Simulation summary

crystal; space group; measured; method; remark; result
Hg4As6O11; #15; -; r2SCAN+rVV10; -; theoretical direct gap Eg^dir 2.16 eV
Ba3BN3; #19; -; HSE06; -; theoretical direct gap Eg^dir 1.90 eV
GeO2; I4/m; "GeO2 (phase not stated): density = 4.28 g/cm³; GeO2 (rutile, P42/mnm): band gap = 4.68 eV (10 K, optical absorption)"; B3LYP; -; "theoretical direct gap Eg^dir 4.91 eV; crystallographic density Dx 4.96 g/cc; energy relative to competing phases 125 meV atom⁻¹"
YNbO2(SeO3)2; #64; -; HSE06; -; theoretical direct gap Eg^dir 3.86 eV
Li2BiAuO4; I4/mcm; -; HSE06; -; "theoretical direct gap Eg^dir 2.20 eV; theoretical band gap including spin-orbit coupling 1.20 eV; crystallographic density Dx 8.92 g/cc; energy relative to competing phases 283 meV atom⁻¹"
silver aluminium selenide (AgAlSe2); #33; AgAlSe2 (chalcopyrite, I-42d): band gap = 2.55 eV; HSE06; -; theoretical direct gap Eg^dir 2.47 eV
indium monosulfide (InS); #164; "InS (Pnnm): smallest direct gap = 2.45 eV (single crystal, 290 K, electroreflectance); InS (orthorhombic, Pnnm): band gap = 1.9 eV"; HSE06; -; "theoretical direct gap Eg^dir 1.54 eV; theoretical band gap including spin-orbit coupling 1.54 eV"
BaMgTe2O6; Cmcm; -; r2SCAN; -; theoretical direct gap Eg^dir 2.53 eV
SiBCP; #160; -; HSE06; -; theoretical direct gap Eg^dir 3.38 eV
Tl2Pb2O3; #199; -; HSE06; -; theoretical direct gap Eg^dir 2.84 eV
KCuO2; Pmmm; -; HSE06; -; theoretical direct gap Eg^dir 2.95 eV
terbium niobate (TbNbO4); #15; -; HSE06; 4f levels left out; theoretical direct gap Eg^dir 5.37 eV